Simulation summary

MACE-MPA-0 (machine-learned potential) run on RbInI4O12 (No. 5) finished: K_0 = 12 GPa
PBEsol+DMFT run on Cr2FeNi3 (No. 123) finished: largest screened d-shell local moment in the paramagnetic phase = 1.988 Bohr magnetons, largest equal-time local magnetic moment of any d shell = 2.447 Bohr magnetons
DFT (PBEsol) run on NiWAs2 (No. 194), in the NiWP2 lattice finished: DOS within ~0.2 eV of E_F = 0.245 states/eV per atom, G_VRH = 128.3 GPa, Young's modulus (Voigt–Reuss–Hill average) = 339.3 GPa, second-order elastic constant C11 = 412.6 GPa, second-order elastic constant C12 = 251.9 GPa, second-order elastic constant C13 = 265.0 GPa
rev-vdW-DF2 run on Se (C2221), -0.5% uniaxial strain along [100] finished: volume per atom = 28.1 Å^3/atom; vs experiment: unstrained Se (P21/c): volume = 30.28 Å³/atom (diffraction)
MN15-L run on Nb3Si2 (P4/mbm), -3% biaxial strain in the (110) plane finished: DOS within ~0.2 eV of E_F = 0.659 states/eV per atom
DFT (r2SCAN) run on TlRuCrO6 (No. 162) finished: DOS within ~0.4 eV of E_F = 0.392 states/eV per atom, spin polarisation in the vicinity of the Fermi level = 26.85 %, maximum local spin moment = 2.007 Bohr magnetons, E − E(P312 ordering) = 10.19 meV atom⁻¹
SevenNet-0 (machine-learned potential) run on Hf2Ni3CuAl2 (No. 156), at 9 gigapascals finished: volume per atom = 14.0 Å^3/atom
GFN1-xTB (tight binding) run on PbTe (No. 194), B4-type starting model finished: second-order elastic constant C11 = 106.0 GPa, second-order elastic constant C12 = 110.3 GPa, second-order elastic constant C13 = -7.70 GPa, second-order elastic constant C33 = 251.3 GPa, second-order elastic constant C44 = 9.95 GPa, energy relative to the NiAs-type phase = 135.7 meV atom⁻¹